At the harmonic transition-state theory on rev-vdW-DF2 level, the reaction NiCp2* → Ni(cyclo[CCHCHCHCH])(Cp)* + H* on Ni/Si-terminated NiSi(010) (axes b < a < c) (remark: this method missed its lab check on barriers) shows a log10 of the forward rate constant in s⁻¹ at 200 °C of 5.3, a log10 of the forward rate constant in s⁻¹ at 300 °C of 6.7, a log10 of the forward rate constant in s⁻¹ at 400 °C of 7.7 and a log10 of the reactive sticking probability at 300 °C of 0.0.
At the dielectric-dependent r²SCAN hybrid on r²SCAN geometries level, F on N's site at the threading screw (c-type) dislocation in GaN [P63mc] (Burgers vector [0001], line along [0001], lowest core structure found, one defect per 10.4 Å of line) (remark: the same calculation in r2SCAN missed its lab check in Si) shows a segregation energy to the dislocation for charge state +2, sign chosen so that positive means attraction of 2.45 eV.
At the HSE06-D3(BJ)//r²SCAN+rVV10 with a ωB97M-V cluster correction level, the etch step (*O)2SiF2 + HF(g) + NH3(g) → (*O)SiF3 + *OH + NH3(g) (HF breaking the Si-O back bond, with NH3 as the proton's relay; once the site has reacted with 1 HF) on (101) face of α-cristobalite SiO2 carrying 4.9 NH2 per nm² (1.63 nm² supercell) (remark: not checked against measurements; the surface is metastable, as it has a lower form) shows a total adsorption energy of the two co-adsorbed reactants (negative for exothermic adsorption) of -1.13 eV.
According to HSE06 ΔSCF on r²SCAN+rVV10 geometries, a surface O atom (bonded to 2 H and Zn; donating an H bond to O; 0.6 Å above the adsorbate-free surface's top heavy atom) beside intact adsorbed CO on hydroxylated (0001) surface of wurtzite ZnO with 5.6 bridging OH groups per nm² (0.92 nm⁻² coverage) (remark: the slab has an unscreened polarization field; the slab's own field lowers the top's lines by roughly 0.2 eV against the substrate's; a bond of the surface opens) has an O 1s binding energy (referenced to the vacuum level of the adsorbate-free surface, calibrated to one measured line) of 536.62 eV and a ΔBE(O 1s) vs. the substrate peak of 3.50 eV.
According to HISS + one-dimensional multiphonon theory with HSE06 coupling, the Sn–vacancy pair (v_C–Sn_C) in cubic diamond (C) (net magnetization 1 μB (q = +1), 2 μB (q = 0)) (remark: from an extrapolated curve; other routes probably dominate; such values missed their lab check badly, and real capture can be far faster) has a direct multiphonon hole capture cross-section at 300 K, charge state 0 of 6.8e-19 cm².
According to HSE06-D3(BJ)//r²SCAN+rVV10, the etch step (*Ge)(*Si)Ge(OH)2 + H2O(g) → (*Ge)Ge(OH)3 + *SiH (H2O breaking the Ge-Si back bond; once the site has reacted with 1 H2O) on H/Si0.5Ge0.5(100)-(2×1) at a coverage of one H on each dimer atom (reactive Ge, pre-reaction bond lengths O 1.79, O 1.80, Si 2.40, Ge 2.44 Å, 2.40 Å bond broken, 1.22 nm² supercell) (remark: r2SCAN+rVV10 missed its lab check on barriers; one random arrangement of the alloy) has an intrinsic activation barrier (referenced to the adsorbed reactants) of 1.72 eV, a transition-state energy relative to the separated reactants of 1.26 eV and a backward activation energy E_a,b of 1.12 eV.
According to r²SCAN, an O atom (bonded to 2 In and 2 Zn; 3.92 Å from the defect) at an O vacancy with one H 3.5 Å away (charge -1; as H on metal; the missing O was bonded to 1 In and 3 Zn; the metals nearest to the vacant site are Zn at 1.5 Å, Zn at 2.0 Å, Zn at 2.1 Å, In at 2.1 Å and In at 3.5 Å) in amorphous In-Zn mixed oxide with a molar In-to-Zn ratio of 1:3 (remark: not checked against measurements; a learned potential made the glass; it may ionize in a larger cell; metals trap two of the electrons, and in HSE06 such forms are almost never as stable as charge +1; without the cell's charged background, about 0.2 eV higher per unit of positive charge; with the core hole its sign may differ) has an O 1s binding energy shift in the initial-state approximation, relative to the O mean in the pristine film of 0.14 eV and a ΔE_B(O 1s, initial state) with respect to the same site in the defect-free cell of -0.26 eV.
At the r²SCAN level, the substitutional Ti-F pair (both on Cu sites) in cubic Cu [#225] (d = 4.43 Å vs 4.37 Å on the ideal lattice, 1 host neighbor in common, 108-site cell) (remark: this method missed its lab check on indium's pairs in Cu and Ag) shows an E_bind (> 0 attractive, < 0 repulsive) of 0.062 eV.
At the LAK with a full core hole on r²SCAN geometries level, an O atom (neighbours Zn at 1.86 Å (which has 3 O), Zn at 1.90 Å (4 O), Zn at 1.94 Å (4 O); 3.28 Å from the defect) at an O vacancy (charge 0; the missing O was bonded to 1 In and 3 Zn; nearest metals In at 1.3 Å, Zn at 1.7 Å, Zn at 2.4 Å, Zn at 2.6 Å and Zn at 3.5 Å) in amorphous In-Zn mixed oxide with a molar In-to-Zn ratio of 1:2 (convolved with a 1 eV broadening function, energies calibrated on the observed peak of ZnO) (remark: such values missed their lab check; a learned potential made the glass) shows an O K-edge absorption onset at a cross section of 0.25 Mb of 531.09 eV, a center of gravity of the O K-edge absorption from 528 to 548 eV of 538.35 eV, an O K-edge XAS peak position (1st of 3 peaks) of 536.6 eV, a position of the 2nd of 3 oxygen K-edge absorption peaks of 541.6 eV and an O K-edge absorption peak energy (3rd of 3 peaks) of 545.5 eV.
According to RPBE, Mg at the coherent Rh(111)/Ru(0001) interface (one solute per 0.75 nm² of interface, lattice-matched at 1:1 surface cells with a 0° twist, mismatch strain of -0.6% and -0.6% taken up by Ru) (remark: the same calculation in r2SCAN missed its lab check; an idealized interface, with no sites tried inside the Ru; the conductor would break within itself first) has a ΔW_sep per solute atom (Rice-Wang), solute on the Rh fracture surface, negative for embrittlement of -0.54 eV.
At the HSE level, the Cu-La pair (Cu_i–La_Hf) in monoclinic HfO2 [#14] (charge +1, spin 1/2, about C1 symmetry, nucleus: Cu with 4 O at 1.91 to 1.92 Å and 2 Hf at 2.56 Å, part of the defect and with the most spin) (remark: transition-metal guests' couplings missed their lab check; much of the isotropic part may be the PAW potential's error; the orbital term is left out, and may be large) shows a ⁶³Cu principal hyperfine coupling constant (smallest in magnitude) of -121 MHz, a middle-magnitude principal ⁶³Cu HFCC of -123 MHz, a largest-magnitude principal value of the ⁶³Cu hyperfine tensor of -888 MHz and an A_iso^core(⁶³Cu) of -190 MHz.
At the ωB97M-V/SMD//B3LYP-D4 with no outer waters level, the aqueous conversion of [Cd(C3H4N2)2(H2O)4]²⁺ (octahedral, singlet, ligand bound by 2 ring N, protonated at ring N ×2) to [Cd(C3H4N2)2(H2O)5]²⁺ (pentagonal bipyramidal, singlet, ligand bound by 2 ring N, protonated at ring N ×2) (balanced by liquid water; ligand, in any protonation state: imidazole) (remark: not checked against measurements) shows a Gibbs energy change under standard-state conditions at 25 °C of 11.9 kJ mol⁻¹.
At the r²SCAN on HSE06 geometries level, the Ti interstitial (Ti_i) in GaAs (charge +2, spin 1, about C3v symmetry, nucleus: As with 4 Ga at 2.38 to 2.47 Å, 5.05 Å from the atom with the most spin, mean of 3 alike) shows a quadrupole coupling constant e²qQ/h of ⁷⁵As of 50.9 MHz and a site spin magnetisation (Voronoi-cell integration) of -0.002 electrons.
At the r²SCAN level, N on O's site next to Si on La's site in hexagonal La2O3 [P-3m1] (charge -2, at a 6-fold site of O, C1 but nearly Cs symmetry, local vibrational mode: the 3rd highest of 3, mainly a stretch of O-Si) shows a KE(O)/KE(mode) for O at 1.76 Å from defect Si (higher ratio of 2 such atoms) of 0.44, a KE(defect Si)/KE(mode) of 0.31, a KE(O)/KE(mode) for O at 1.76 Å from defect Si (lower ratio of 2 such atoms) of 0.06, a fractional contribution to the mode kinetic energy from an O atom in the neighbourhood of the defect of 0.02 and a polar angle θ of the displacement relative to c (defect Si) of 30 degrees.
According to rev-vdW-DF2//r²SCAN+rVV10, the etch step (*Ge)2GeI2 → the surface without it + GeI2(g) (GeI2 leaving; once the site has reacted with 1 HI) on H/Ge(100)-(2×1) with H-Ge-Ge-H dimers (1.28 nm² supercell) (remark: r2SCAN+rVV10 missed its lab check on barriers; the saddle may be that of another motion) has an activation energy of 1.16 eV, a reverse barrier from the adsorbed products of 0.08 eV and an overall activation barrier including desorption (largest uphill energy difference from any state to a later one) of 1.84 eV.
At the r²SCAN+rVV10 level, one N2 molecule in a-SiO_x with x = 1.5 (simulation cell: Si44O66) (at rest in the deepest energy well of a single cell, centered 3.11 Å from the closest atom of the undisturbed matrix, with a closest contact of 3.08 Å between N and O) (remark: the glass is a bond-switching model) shows a harmonic wavenumber ν̃ of the highest-frequency guest mode in a rigid glass matrix of 2500 1/cm, a 2nd highest harmonic vibrational wavenumber of the guest in the rigid glass of 100 1/cm, a 3rd highest harmonic normal-mode frequency of the gas species with the glass network fixed of 90 1/cm, a harmonic wavenumber ν̃ of the 4th highest guest mode in a rigid glass matrix of 70 1/cm, a harmonic wavenumber ν̃ of the 5th highest guest mode in a rigid glass matrix of 50 1/cm and a harmonic wavenumber ν̃ of the 6th highest guest mode in a rigid glass matrix of 40 1/cm.
At the HSE06 on r²SCAN geometries level, cleavage fracture on (10-11) planes in rhombohedral LiNbO3 [#161] (LiNbO3-type structure, corrugated cut with sides interlocking by 0.60 Å, O outermost on both sides) (remark: not checked against measurements; may depend on the slab's thickness; the slab may have begun to change phase, so it may depend on the thickness) shows a relaxed W_sep (1×1 cell, total for the two surfaces) of 2.27 J m-2.
According to r²SCAN, a Ca-on-In substitution (Ca_In) in tetragonal ordered In0.5Al0.5P [#115] has a Bader charge of the Ca atom in charge state -1 of 1.42 e.
At the transition-state theory on HSE06-D3(BJ)//r²SCAN+rVV10 level, the reaction N-H* + AlH3(NMe3) → N-AlH2(NMe3)* + H2 (first ligand exchange) on β-Si3N4(0001) (NH2: 6.0/nm², NH: 6.0/nm²) (1.50 nm² surface cell) (remark: r2SCAN+rVV10 missed its lab check on barriers) shows a base-10 logarithm of the forward reaction rate constant (s⁻¹) from the adsorbed complex at 100 °C of -0.7, a base-10 logarithm of the forward reaction rate constant (s⁻¹) from the adsorbed complex at 200 °C of 2.2, a base-10 logarithm of the forward reaction rate constant (s⁻¹) from the adsorbed complex at 300 °C of 4.0 and a base-10 logarithm of the forward reaction rate constant (s⁻¹) from the adsorbed complex at 400 °C of 5.4.
At the r²SCAN level, an In atom (with a share of the trapped electrons; neighbours O at 2.13, 2.18, 2.29 and 2.38 Å; nearest metal In at 2.83 Å; 3.25 Å from the defect) at interstitial H (charge -1; as a hydroxyl; nearest metals In at 2.4 Å, Zn at 2.5 Å, In at 2.7 Å, In at 2.9 Å and In at 2.9 Å) in amorphous In-Zn mixed oxide with a molar In-to-Zn ratio of 5:1 (remark: such values missed their lab check, which had only other elements; a learned potential made the glass; it may ionize in a larger cell; metals trap two of the electrons, and in HSE06 such forms are almost never as stable as charge +1) shows a ¹¹⁵In C_Q of -299 MHz and an EFG asymmetry parameter η of 0.86.
Experimentally, Ni2Si (Pnma) has a = 7.061, b = 4.992, c = 3.741 Å (orthorhombic Co2Si-type, 300 K, Pbnm setting, powder x-ray diffraction, on the paper's own axes). At the RPBE level, Ni2Si [Pnma] (Co2Si-type structure, axes b < a < c) shows a lattice parameter a of 5.073 Å, a unit cell dimension b of 3.756 Å and a unit-cell edge length c of 7.118 Å.
According to HSE06 on r²SCAN+rVV10 geometries, ZrO2 in the polar orthorhombic Pca2_1 structure with N substituted on 3.12% and Cl on 3.12% of the anion sites (Zr32O60N2Cl2 supercell, cell shape and volume relaxed to zero stress) (remark: not checked against measurements) has a theoretical electronic band gap (counting any defect levels) of 4.9 eV.
According to r²SCAN, the vacancy-O pair (v_C–O_C) in 4H-SiC (h and k C sites, moment 0 μB for q = 0 and 1 μB for q = -1, metastable structure for q = 0) (remark: such energies were too low in their lab check) has an E_abs for electron photoemission to the conduction band from q = -1 (vertical) of 0.47 eV and a classical (Franck-Condon) emission energy for radiative hole capture at charge -1 of 2.14 eV.
According to HSE, the V_O+H complex in a-InWO with In:W = 5:1 (E_F at the conduction band edge, referenced to half the total energies of O2 and H2) (remark: a learned potential made the glass; not checked against measurements; single trapped electrons weren't searched, and may be lower in hybrids; some of its traps are shallow in r2SCAN, and may ionise in a larger cell) has a standard deviation of the defect formation energy across sites (q = -1) of 0.48 eV.